First-principles data

crystal  space group  case  functional  remark  result  experiment
WV3O8  Cmmm  -  CHGNet 0.3.0 (machine-learned potential)  -  volume per atom 11.0 Å³/atom  -
CuZn2InSe4  I-42m  -  PET-OMAD-S (machine-learned potential)  -  volume per atom 23.2 Å³/atom  -
Cd3ZnSe4  Cm  +2% biaxial strain in the (010) plane, other dimensions held  DFT-PBEsol  -  mean nearest-neighbor separation 2.575 Å; min. Cd–1NN distance 2.634 Å; longest Cd–neighbour distance in the first coordination sphere 2.700 Å  -
Fe3Rh4In  Pmmm  -  MACE-MPA-0 (machine-learned potential)  -  enthalpy of formation -0.11 eV/atom  -
Ta2W2Mo  I4mm  biaxial ε_∥ = +1%, (001) plane  DFT-PBE  -  strain along the (001) plane normal -0.787 %  -
Ti5Ge3  P63/mcm  -1% uniaxial strain along [1-100]  DFT-PBEsol  -  volume per atom 15.6 Å³/atom  unstrained Ti5Ge3 (P63/mcm): volume 16.06 Å³/atom (diffraction)
CdIn2Se4  I-4m2  -  DFT-PBE  -  enthalpy of formation -0.38 eV/atom  -
WCr2Si6  C222  +2% biaxial strain in the (001) plane, other dimensions held  DFT-PBEsol  -  mean nearest-neighbor separation 2.477 Å; min. W–1NN distance 2.559 Å; longest W–neighbour distance in the first coordination sphere 2.631 Å  -
Ca2SrP2O8  R-3m  +3.6% uniaxial deformation along [0001]  PET-OMAD-S (machine-learned potential)  -  E_strain 7.766 meV/atom; uniaxial stress σ (positive in tension) 5.605 GPa  -
Ga4PAs2Sb  Amm2  +1% uniaxial deformation along [010]  DFT-PBE  -  longest Sb–neighbour distance in the first coordination sphere 2.632 Å; average lateral strain -0.223 %  -
Ta2NbW3  Cmmm  (001) biaxial strain, ε_∥ = +2%, ε_⊥ = 0  DFT-r2SCAN  -  density of states within about 0.2 eV of the Fermi energy 0.758 states/eV per atom; E_strain 21.37 meV/atom; mean in-plane normal stress in the tension-positive convention 9.834 GPa  -
MnCo4Ni3  P-4m2  -2% uniaxial deformation along [001]  DFT-PBE  -  average lateral strain 0.801 %  -
Cd8S5Se3  P3m1  -  DFT-PBEsol  -  volume per atom 26.1 Å³/atom  -
SrGe2O5  P-1  -  rigid-ion Morse (force field)  doubtful  minimum optical phonon frequency ω_min at the Γ point (imaginary modes negative) 81.32 cm^-1  -
delta′-Ti2N  I41/amd  -1.5% biaxial strain in the (100) plane  DFT (LDA)  -  density of states within about 0.2 eV of the Fermi energy 0.446 states/eV per atom  -
Pt4GeSi3  Pm  +1.6% uniaxial strain along [010]  DFT-PBEsol  -  density of states within about 0.2 eV of the Fermi energy 0.244 states/eV per atom  -